Computed values

r²SCAN predicts that SrBiCuOSe₂ (space group P2₁/m, monoclinic) has a formation energy from the elements of -1.31 eV per atom.
r²SCAN predicts that Ba₄YCuW₂O₁₂ (space group P4/mmm, tetragonal) has a formation energy from the elements of -2.86 eV per atom.
r²SCAN gives NiAlCr4S8 (space group F-43m) a formation energy from the elements of -1.05 eV per atom.
r2SCAN+U predicts that NiSn(PO₄)₂ (space group P2₁/m, monoclinic) has a formation energy from the elements of -2.15 eV per atom.
r²SCAN predicts that YbPtIn₂ (space group Cmcm, orthorhombic) has a formation energy from the elements of -0.84 eV per atom.
r²SCAN predicts that YB2C2 (space group P4/mbm) has a formation energy from the elements of -0.54 eV per atom.
r²SCAN gives SrNi₂P₂ (space group I4/mmm, tetragonal) a formation energy from the elements of -0.87 eV per atom.
r²SCAN predicts that NbP (space group I4₁md, tetragonal) has a formation energy from the elements of -1.11 eV per atom.
r2SCAN+rVV10 gives Ag₂HgSiTe₂Se₂ (space group Fmm2, orthorhombic) a formation energy from the elements of -0.18 eV per atom.
r²SCAN gives BaPr₂Ti₃O₁₀ (space group Cmcm, orthorhombic) a formation energy from the elements of -3.52 eV per atom.
r²SCAN gives Rb2PaF7 (space group C2/c) a formation energy from the elements of -3.77 eV per atom.
r2SCAN+rVV10 gives Al₂TeS₂ (space group I4₁md, tetragonal) a formation energy from the elements of -1.02 eV per atom.
r²SCAN gives Ba3YB9O18 (space group P63/m) a formation energy from the elements of -2.94 eV per atom.
r2SCAN+rVV10 predicts that Sr5CaS6 (space group C2/m) has a formation energy from the elements of -2.48 eV per atom.
r2SCAN+rVV10 predicts that HgCdS₂ (space group R3m, rhombohedral) has a formation energy from the elements of -0.49 eV per atom.
r2SCAN+U predicts that monoclinic perovskite BiMnO₃ (space group C2/c, monoclinic) has a formation energy from the elements of -1.68 eV per atom.
r2SCAN+U gives SrMnSeO₆ (space group P312, trigonal) a formation energy from the elements of -1.83 eV per atom.
As measured, LiCl·H2O (Cmcm) has a formation enthalpy of -712.5 kJ/mol for LiH2ClO (powder, 298.15 K, National Bureau of Standards evaluation of thermochemical measurements). r²SCAN gives LiCl·H₂O (space group Cmcm, orthorhombic) a formation energy from the elements of -1.48 eV per atom.
r²SCAN predicts that K₂AlF₅ (space group P4/mmm, tetragonal) has a formation energy from the elements of -3.52 eV per atom.
r²SCAN predicts that Zn₃Sn₂O₇ (space group Cmc2₁, orthorhombic) has a formation energy from the elements of -1.70 eV per atom.
r2SCAN+rVV10 predicts that BaDyCuTe₃ (space group Cmcm, orthorhombic) has a formation energy from the elements of -1.48 eV per atom.
r²SCAN gives Tl₄V₂O₇ (space group P3̄m1, trigonal) a formation energy from the elements of -1.87 eV per atom.
r²SCAN predicts that Li₃CuO₃ (space group P4₂/mnm, tetragonal) has a formation energy from the elements of -1.63 eV per atom.
r2SCAN+U predicts that SrMoF6 (space group R-3) has a formation energy from the elements of -3.31 eV per atom.
r²SCAN predicts that EuMnSbF (space group P4/nmm, tetragonal) has a formation energy from the elements of -2.00 eV per atom.
r²SCAN predicts that Ba2SrZr2O7 (space group I4/mmm) has a formation energy from the elements of -3.45 eV per atom.
r2SCAN+U predicts that BiNiTeO₆ (space group P3̄1c, trigonal) has a formation energy from the elements of -1.23 eV per atom.
r2SCAN+U+rVV10 predicts that Ca₃Fe₂O₅Cl₂ (space group I4/mmm, tetragonal) has a formation energy from the elements of -2.52 eV per atom.
r2SCAN+rVV10 predicts that AgZnInSe₃ (space group Cm, monoclinic) has a formation energy from the elements of -0.59 eV per atom.
r²SCAN predicts that SrZn(OH)4·H2O (space group P-1) has a formation energy from the elements of -1.51 eV per atom.
r2SCAN+U predicts that MgNiO₂ (space group R3̄m, rhombohedral) has a formation energy from the elements of -2.14 eV per atom.
r²SCAN predicts that LuInO3 (space group Pnma) has a formation energy from the elements of -2.78 eV per atom.